Computed values

| Formula | Symmetry | System | Theory | Remark | Result | measured |
|---|---|---|---|---|---|---|
| Ge2V2Te5 | P3m1 | - | vdW-DF-C09 | doubtful: it includes the strain energy of another functional's geometry | ΔE relative to the P3̄m1 ordered structure (29% unlike pairs) -13.44 meV per atom | - |
| rock-salt LaTe | Fm-3m | - | DFT-PBEsol | - | elastic stiffness constant C44 7.72 GPa | - |
| Co3Cu | P-6m2 | - | PET-OMat-S (machine-learned potential) | - | elastic stiffness constant C44 60.36 GPa; polycrystalline Poisson's ratio ν (Hill average) 0.307; polycrystalline longitudinal sound velocity 5.508 km s⁻¹; speed of sound (shear waves, polycrystal) 2.908 km s⁻¹; Debye temperature ΘD from the average sound velocity 434.2 K | - |
| cubic perovskite TaKO₃ | - | +1.6% equibiaxial strain in (001) | DFT-PBEsol | - | atomic volume 13.0 Å3/atom | unstrained TaKO3 (Pm-3m): volume 12.69 Å³/atom (298 K, diffraction) |
| NaW3O9 | P6/mmm | - | DFT-PBEsol | doubtful: it includes the strain energy of another functional's geometry | enthalpy of formation -2.21 eV/atom | - |
| Ir₂Ag₃LiO₆ | C2/m, #12 | ε = -3% along [010], all other strain components zero | DFT-PBEsol | - | computed Eg 0.00 eV | - |
| NiMnO₂ | P3m1, #156 | - | DFT-PBE | doubtful | net spin moment 1.47 μB per atom | - |
| Sn3SSe5 | R3 | -0.75% biaxial strain in the (0001) plane | HSE06@PBE | - | computed Eg^dir 1.391 eV | unstrained Sn3SSe5 (alloy, P-3m1): optical gap 1.41 eV (300 K, piezoreflectance) |
| Al₂InSb₂As | P3m1, #156 | - | DFT-r2SCAN | - | atomic volume 29.0 Å3/atom | - |
| AlInO₃ | R3̄c, #167 | - | PBE+D3(BJ) | - | hole effective mass (harmonic mean over directions) 1.760 mₑ | - |
| ordered Al₀.₅Ga₀.₅N | P3m1, #156 | -2% equibiaxial strain in (112̄0) | GW (G₀W₀@PBE) | - | computed Eg^dir 4.484 eV | - |
| Mn2Fe3Ni7 | Fmmm | - | DFT (LDA) | - | net spin moment 1.38 μB per atom | - |
| PbLi₈O₆ | R3̄, #148 | uniaxially strained by -0.8% along [0001] | DFT-PBEsol | - | average Poisson strain 0.187 % | - |
| Hg4STe2Se | Pmm2 | - | Stillinger-Weber (force field) | - | G_Hill 16.00 GPa; Hill Young's modulus EH 43.24 GPa; polycrystalline Poisson's ratio ν (Hill average) 0.352; polycrystalline longitudinal sound velocity 2.938 km s⁻¹; speed of sound (shear waves, polycrystal) 1.405 km s⁻¹; Debye temperature ΘD from the average sound velocity 151.5 K | - |
| NbWTe4 | P-6m2 | +2% uniaxial strain along [1-100] | DFT (LDA) | - | computed Eg 0.00 eV | - |
| cubic ZnTe | - | - | rSCAN | - | atomic volume 28.4 Å3/atom | volume 28.22 Å³/atom (diffraction) |
| HfTa2Nb4N7 | C2/m | - | DFT-PBEsol | - | density of electronic states g(E) within roughly 0.4 eV on either side of the Fermi level 0.375 states/eV per atom | - |
| TiTaRuCu | F-43m | -2.4% biaxial strain in the (001) plane, other dimensions held | DFT-PBE | - | density of electronic states g(E) within roughly 0.2 eV on either side of the Fermi level 0.771 states/eV per atom; average Fermi velocity 2.727 10⁵ m/s; energy difference ΔE with respect to the unstrained lattice 24.20 meV per atom; half-trace of the in-plane stress tensor (compression negative) -10.40 GPa | - |
| AlMo₄Mg | C2/m, #12 | -1.2% equibiaxial strain in (001) | PBE+SOC | - | density of electronic states g(E) within roughly 0.2 eV on either side of the Fermi level 0.789 states/eV per atom | - |
| Bi₂Sn₂Ni₃ | C2/m, #12 | +1.5% equibiaxial strain in (001) | DFT-r2SCAN | - | atomic volume 19.6 Å3/atom | - |
| alpha-Si₃N₄ | P31c, #159 | -3% biaxial strain in (0001), no Poisson relaxation | DFT-PBE | - | computed Eg 5.18 eV | unstrained Si3N4 (P31c): optical gap 5.6 eV (powder, diffuse reflectance edge) |
| MnKP₂S₇ | C2, #5 | - | DFT-r2SCAN | doubtful: it includes the strain energy of another functional's geometry | enthalpy of formation -0.69 eV/atom | - |
| InSbSTe2 | R3m | - | DFT-HSE06 | - | computed Eg^dir 1.310 eV | - |
| PtHfS₄ | P2/m, #10 | -0.75% equibiaxial strain in (100) | r²SCAN+D3(BJ) | - | CBM effective mass 0.44 mₑ | - |